Simulation summary

orthorhombic LiMgN (Pnma, orthorhombic) by HSE06 hybrid DFT → calculated smallest direct gap 3.49 eV; vs measured: LiMgN (alloy, Fm-3m): band gap = 3.3 eV
orthorhombic SrTa₂O₆ (Imma, orthorhombic) by r2SCAN meta-GGA → calculated smallest direct gap 3.42 eV; vs measured: SrTa2O6 (orthorhombic, Pnma): band gap = 4.4 eV
tetragonal LiUF₅ (I4₁/a, tetragonal) by HSE06 hybrid DFT → calculated smallest direct gap 3.33 eV, calculated E_g (with SOC) 3.26 eV
MgHgTe2 (R3m) by HSE06+D3 → calculated smallest direct gap 1.15 eV, calculated E_g (with SOC) 0.86 eV, ρ 6.10 g/cm3, E_compound − E_competing phases 44 meV atom⁻¹
monoclinic KLuGe₂O₆ (C2/c, monoclinic) by HSE06 hybrid DFT → calculated smallest direct gap 5.42 eV
trigonal BaSi₄O₉ (P321, trigonal) by HSE06 hybrid DFT → calculated smallest direct gap 6.45 eV
orthorhombic CaInBr₃ (Cmcm, orthorhombic) by HSE06 hybrid DFT → calculated smallest direct gap 4.03 eV
Ag3SbS4 (Pmn21) by r2SCAN meta-GGA → calculated smallest direct gap 0.52 eV
orthorhombic GeNb₂O₆ (Pnma, orthorhombic) by HSE06 hybrid DFT → calculated smallest direct gap 2.74 eV
orthorhombic Pb₃TiO₆ (Cmc2₁, orthorhombic) by HSE06 hybrid DFT → calculated smallest direct gap 2.14 eV
monoclinic Zn₃PI₂Br (Pm, monoclinic) by r2SCAN+rVV10 → calculated smallest direct gap 2.18 eV
sanmartinite (ZnWO₄) by HSE06 hybrid DFT → calculated smallest direct gap 4.43 eV, calculated E_g (with SOC) 4.40 eV